{"formula": "HfZrS3Te", "sg": "P3m1", "xc": "vdW-DF-C09", "volume [Å³ per atom]": 24}
{"formula": "distrontium iridium tetroxide", "sg": "No. 139", "case": "at a pressure of 15 GPa", "xc": "SOGGA", "volume [Å³ per atom]": 13, "experiment": "Sr2IrO4 (I41/acd) at ambient pressure: volume 13.89 Å³/atom (diffraction)"}
{"formula": "HgSrKSb", "sg": "No. 215", "xc": "r2SCAN", "volume [Å³ per atom]": 34}
{"formula": "Ge2Si5C", "sg": "P3m1", "case": "at 12 GPa", "xc": "PBEsol", "volume [Å³ per atom]": 16}
{"formula": "Al2In3N4As", "sg": "No. 44", "case": "+1.6% equibiaxial strain in (001)", "xc": "r2SCAN", "volume [Å³ per atom]": 16}
{"formula": "C10H14MgN4O8", "sg": "No. 2", "case": "-1.5% equibiaxial strain in (001)", "xc": "SevenNet-l3i5+D3(BJ) (machine-learned potential)", "volume [Å³ per atom]": 9, "experiment": "unstrained C10H14MgN4O8 (P-1): volume 9.69 Å³/atom (293 K, diffraction)"}
{"formula": "Ti2FeIr2CoAl2", "sg": "P-4m2", "xc": "MACE-MPA-0 (machine-learned potential)", "volume [Å³ per atom]": 14}
{"formula": "KCN", "sg": "Cc", "case": "at 1.5 GPa", "xc": "LDA", "volume [Å³ per atom]": 19}
{"formula": "IrSr6O", "sg": "No. 162", "xc": "HISS", "volume [Å³ per atom]": 41}
{"formula": "Li4SnS4", "sg": "I-42m", "xc": "WC", "volume [Å³ per atom]": 21}
{"formula": "CrLaH6", "sg": "No. 166", "xc": "r2SCAN+rVV10", "remark": "not the ground state", "volume [Å³ per atom]": 9}
{"formula": "GaFe3N", "sg": "No. 63", "case": "+1.5% equibiaxial strain in (001)", "xc": "HSE06", "remark": "doubtful", "volume [Å³ per atom]": 12}
{"formula": "Li4Ge2S5O", "sg": "No. 8", "xc": "r2SCAN", "volume [Å³ per atom]": 18}
{"formula": "ordered MoReS1.5Te2.5", "sg": "No. 156", "case": "at a pressure of 1.5 GPa", "xc": "r2SCAN+rVV10", "volume [Å³ per atom]": 22}
{"formula": "Pt3TcO6", "sg": "No. 65", "case": "-1.5% equibiaxial strain in (010)", "xc": "HSE06", "volume [Å³ per atom]": 11}
{"formula": "ordered In0.25Al0.75As0.75P0.25", "sg": "No. 38", "xc": "HSE06", "volume [Å³ per atom]": 23}
{"formula": "Mo7W5", "sg": "No. 10", "case": "-1% equibiaxial strain in (001)", "xc": "PET-OMat-S (machine-learned potential)", "volume [Å³ per atom]": 16}
{"formula": "MgZnSe2", "sg": "Pmn21", "xc": "r2SCAN", "volume [Å³ per atom]": 24}
{"formula": "Pt3CuAu2La2", "sg": "No. 8", "xc": "PET-OMat-S (machine-learned potential)", "volume [Å³ per atom]": 21}
{"formula": "Ar", "sg": "P63/mmc", "case": "at 8 GPa", "xc": "rVV10", "volume [Å³ per atom]": 23}
{"formula": "C34H42N6NiS4", "sg": "P-1", "case": "at 1 GPa", "xc": "r2SCAN+rVV10", "volume [Å³ per atom]": 9, "experiment": "C34H42N6NiS4 (P-1) at ambient pressure: volume 10.96 Å³/atom (296 K, diffraction)"}
{"formula": "Pd5Co", "sg": "No. 65", "xc": "MACE-MPA-0 (machine-learned potential)", "volume [Å³ per atom]": 15}
{"formula": "Sr2GeO2Te2", "sg": "No. 12", "xc": "PET-OMAD-S (machine-learned potential)", "volume [Å³ per atom]": 22}
{"formula": "NaZn4As3", "sg": "R-3m", "case": "+1.6% uniaxial strain along [11-20]", "xc": "PBEsol", "volume [Å³ per atom]": 20, "experiment": "unstrained NaZn4As3 (R-3m): volume 20.61 Å³/atom (200 K, diffraction)"}
{"formula": "MoZr2Ge2", "sg": "No. 127", "case": "+1% equibiaxial strain in (100)", "xc": "MACE-MPA-0 (machine-learned potential)", "volume [Å³ per atom]": 18}
{"formula": "Al3In4P4As3", "sg": "No. 160", "case": "at a pressure of 1.5 GPa", "xc": "r2SCAN", "volume [Å³ per atom]": 24}
{"formula": "ZnGeIn2O5", "sg": "No. 156", "xc": "LDA", "volume [Å³ per atom]": 12}
{"formula": "pyrochlore bismuth iridate", "xc": "PET-MAD-S 1.6 (machine-learned potential)", "volume [Å³ per atom]": 13}
{"formula": "GaIn2Te2S", "sg": "No. 99", "case": "at a pressure of 3 GPa", "xc": "rev-vdW-DF2", "volume [Å³ per atom]": 27}
{"formula": "NbCrCN", "sg": "No. 123", "xc": "PBEsol", "volume [Å³ per atom]": 10}
{"formula": "LaFCl2", "sg": "No. 194", "xc": "HSE06+D3", "volume [Å³ per atom]": 24}
{"formula": "Pt2MnZr", "sg": "No. 123", "xc": "PET-OMat-S (machine-learned potential)", "volume [Å³ per atom]": 16}